WVSe4 in Cmmm / MACE-MPA-0 (machine-learned potential) / mean atomic volume 21.7 A^3/atom
Li4ZrCO6 in C2 / DFT-PBEsol / mean atomic volume 10.8 A^3/atom
GaAl2BN4 in P3m1 / MACE-MPA-0 (machine-learned potential) / mean atomic volume 9.8 A^3/atom
WO2Se in P4/mmm / DFT-PBE / mean atomic volume 18.4 A^3/atom
B2NP in R3m / DFT-PBE / mean atomic volume 8.9 A^3/atom
Al3NP2 in P3m1 / DFT-PBE / mean atomic volume 17.2 A^3/atom
InAlN2 in P3m1 / SevenNet-0 (machine-learned potential) / mean atomic volume 13.3 A^3/atom
NbWS2Te2 in P3m1, -3% uniaxial strain along [11-20] / PBE+D3(BJ) / mean atomic volume 20.9 A^3/atom
cinnabar-type HgO / PBE+D4 / mean atomic volume 16.9 A^3/atom; vs expt.: HgO (Imm2): volume = 16.13 Å³/atom (diffraction)
NaAuBr2 in R-3m, at p = 0.5 GPa / DFT-PBEsol / mean atomic volume 24.0 A^3/atom
AlB2N3 in C2/m, at p = 0.5 GPa / rev-vdW-DF2 / mean atomic volume 10.2 A^3/atom
face-centered cubic Au / DFT-PBE / mean atomic volume 18.2 A^3/atom; vs expt.: volume = 16.96 Å³/atom (diffraction)
IrPt3Ge2Si2 in Pm, +2% biaxial strain in the (001) plane / rev-vdW-DF2 / mean atomic volume 16.2 A^3/atom
antiperovskite Ti3InC / DFT-PBEsol / mean atomic volume 14.8 A^3/atom
Mg2Cu3O5 in Imm2 / DFT (r2SCAN) / mean atomic volume 11.4 A^3/atom
RbLiH2 in P4/mmm / DFT-PBE / mean atomic volume 19.9 A^3/atom